Computed values

* Pt2SnSb2Te (space group P21): r2SCAN+rVV10 computed electronic band gap 0.0 eV
* TiRe4N3 (space group P-6m2): r2SCAN ΔEf -0.5 eV/atom
* TlCuVO4 (space group Pna21): r2SCAN+U incompressibility 32 GPa
* TlAgTe (space group Pnma): r2SCAN+rVV10 average volume per atom 28 Å^3/atom [experimental value: volume 27.44 Å³/atom (diffraction)]
* Ba3CaMg5Bi6 (space group P31m): HSE06 computed electronic band gap 1.1 eV
* BaSr2Ti2GeO9 (space group P4/mmm): r2SCAN+rVV10 average volume per atom 12 Å^3/atom
* ordered In0.5Ga0.5Pb (space group P4/nmm): r2SCAN ρ 9.08 g/cm^3, cohesive energy per atom 2.66 eV/atom, electronic DOS g(EF) 0.503 per eV per atom
* Cs5KTi2O7 (space group P21), (011) surface: r2SCAN surface formation energy 0.3 J/m^2
* C22H3 (space group P-1): r2SCAN+rVV10 magnetic moment 0.0 μB/atom
* Ca2Ta2O7 (space group Fd-3m): Boltzmann equation in r2SCAN off-diagonal fraction κOD/κL at 300 K (BTE, r2SCAN) 19.93 %, ratio of maximum to minimum directional lattice thermal conductivity at 300 K from the Boltzmann transport equation with the r2SCAN functional 1.00, κ_lat along the lowest-conductivity axis (T = 300 K, BTE, r²SCAN) 3.25 W m-1 K-1, average frequency-normalised phonon linewidth at 300 K (Boltzmann transport, r2SCAN) 3.54 %, average lattice thermal conductivity at 300 K (r2SCAN) 3.2 W m-1 K-1
* SnSb2Te4 (space group P63mc), temperature: 600, bands: hse06, carriers: holes, doping: 19: strained cells' levels (r2SCAN, without spin-orbit coupling) hole deformation potential 6.4 eV
* Ni3Ga3Si4 (space group Im-3m), (110) slab, spin-paired calculation: r2SCAN surface formation energy 1.1 J/m^2
* Sr2Ga2O5 (space group Pbca): r2SCANh (remark: without LO-TO splitting) ω_max(Γ) 769 cm⁻¹
* Ge4S5 (space group P-3m1): PBEsol average volume per atom 19 Å^3/atom
* LiAl6Si (space group R-3m), (10-11) surface: r2SCAN+rVV10 electron work function 3.9 eV
* schiavinatoite (NbBO4), (101) slab: r2SCAN valence band maximum below the vacuum level 7.4 eV